Calculated properties

According to r2SCAN, MgCs2H4 (I4/mmm) has a mean atomic volume of 19.7 Å3/atom. In the lab, MgCs2H4 (Pnma) shows a volume of 23.59 Å³/atom (diffraction).
According to r2SCAN+rVV10, GaSeI (P3m1) has a mean atomic volume of 30.0 Å3/atom.
At the r2SCAN level, Mn2SrSiP (P4/mmm) shows a crystallographic density Dx of 4.41 g/cm^3, an E_coh per atom of 3.96 eV per atom and a DOS at the Fermi level of 0.17 per eV per atom.
According to HSE06, Lu4Al2O9 (P21/c) has a calculated bandgap of 5.74 eV.
According to r2SCAN+U, CrCoLa2O6 (R-3) has a net spin moment of 0.30 μB per atom.
At the r2SCAN+rVV10 level, Ag2LiSbS3 (Cc) shows a crystallographic density Dx of 4.97 g/cm^3 and an E_coh per atom of 3.33 eV per atom.
According to r2SCAN, Mo2KCl5F2 (C2) has a mean atomic volume of 22.4 Å3/atom.
According to r2SCAN+rVV10, HgBi2Te3 (R-3m) has a crystallographic density Dx of 7.92 g/cm^3 and an E_coh per atom of 2.40 eV per atom.
According to r2SCAN, NaMn3O4 (Pc) (remark: the magnetic order is undecided) has a max. atomic moment of 3.79 Bohr magnetons, a μ_0M_s of 0.45 T and a ferromagnetic stabilization energy relative to the lowest competing magnetic order of -102 meV per magnetic atom.
At the PBE level, Ti2NiS4 (C2/m) shows a ΔEf of -1.17 eV per atom.
According to r2SCAN+rVV10, AgBaO2Br (Fmmm) has a calculated bandgap of 1.28 eV.
According to r2SCAN+U+rVV10, MoFeCl6 (R3) has a mean atomic volume of 22.1 Å3/atom.
According to r2SCAN, Lu2CI (P63/mmc) has a mean atomic volume of 20.8 Å3/atom.
According to r2SCAN+rVV10, RuLiIF5 (P-1) has a net spin moment of 0.00 μB per atom.
According to HSE06, ZnCdCs2Cl6 (Fm-3m) has a calculated bandgap of 3.13 eV.
At the r2SCAN+U level, Ag2Na2KF5 (R3m) shows a calculated minimum direct band gap of 2.50 eV.